Cu4Cl3Br (P3m1); GGA-PBEsol; ΔEf: -0.38 eV/atom
cubic Cl2Sr, CaF2-type starting structure; SevenNet-l3i5 (machine-learned potential); ΔEf: -2.53 eV/atom; vs measured: formation enthalpy -828.7 kJ/mol (298 K, experimental value from the JANAF tables)
K2O4PbSi (Pmmm); PBE+D3 (remark: doubtful: it includes the strain energy of another functional's geometry); ΔEf: -1.35 eV/atom
Ga5P3Sb2 (R3m); WC; ΔEf: -0.21 eV/atom
Ba2RuTaO6 (barium ruthenium tantalum oxide) (Fm-3m); MACE-MPA-0 (machine-learned potential); ΔEf: -2.60 eV/atom
MnFeNi6 (P4/mmm); GGA-PBE (remark: doubtful: it includes the strain energy of another functional's geometry); ΔEf: -0.11 eV/atom
HfTiSe4 (hafnium titanium selenide) (P2_1/m), 25% unlike-species pairs, P21/m ordering; PBEsol+SOC (remark: doubtful: it includes the strain energy of another functional's geometry); ΔEf: -1.11 eV/atom
Ba2GeTe3 (P-3m1); GGA-PBE; ΔEf: -1.24 eV/atom
Re3P (rhenium phosphide) (I-42m); GGA-PBEsol; ΔEf: -0.09 eV/atom
Cd2SnBr6 (cadmium tin bromide), 2D slab; PET-OMAD-S (machine-learned potential); ΔEf: -0.94 eV/atom
NiPtAu2 (P-6m2); GGA-PBE; ΔEf: 0.12 eV/atom
Pb2TiSnO6 (lead titanium tin oxide) (P4mm); MACE-MPA-0+D3(BJ) (machine-learned potential); ΔEf: -2.07 eV/atom
Ag2ZnSnTe4 (silver zinc tin telluride) (Ama2); SevenNet-0 (machine-learned potential); ΔEf: -0.22 eV/atom
Ti3Fe6Sn2C (titanium iron tin carbide) (P-3m1); SevenNet-l3i5 (machine-learned potential); ΔEf: -0.07 eV/atom
InGaO3 (C2/m); LDA (remark: doubtful: it includes the strain energy of another functional's geometry); ΔEf: -1.87 eV/atom
In2GaBSb4 (R3m); PET-OMat-S (machine-learned potential); ΔEf: 0.19 eV/atom
MoZrC2 (molybdenum zirconium carbide) (P3m1); GGA-PBE (remark: doubtful: it includes the strain energy of another functional's geometry); ΔEf: -0.04 eV/atom
CsRb2Ni2F7 (cesium rubidium nickel fluoride) (I4/mmm); PBE+U; ΔEf: -2.67 eV/atom
MoReSe4 (molybdenum rhenium selenide) (Cm); PBE+D3(BJ); ΔEf: -0.40 eV/atom
Zr-Pd-Au-Zn compound ZrPd4AuZn2 (R-3m); LDA (remark: doubtful: it includes the strain energy of another functional's geometry); ΔEf: -0.51 eV/atom
Au2MgInSn (P-6m2); GGA-PBEsol; ΔEf: -0.35 eV/atom
Hf5Al2C3 (hafnium aluminum carbide) (R-3m); PET-OMAD-S (machine-learned potential); ΔEf: -0.80 eV/atom
Au-Cu-Sn-Bi compound AuCuSnBi (P3m1); r²SCAN+rVV10 (remark: doubtful: it includes the strain energy of another functional's geometry); ΔEf: -0.01 eV/atom
Sc2Ga2P2SbAs (Pmm2); SevenNet-0 (machine-learned potential) (remark: doubtful: it relaxed to a cell whose proportions differ from the given one's by over 8%); ΔEf: -0.54 eV/atom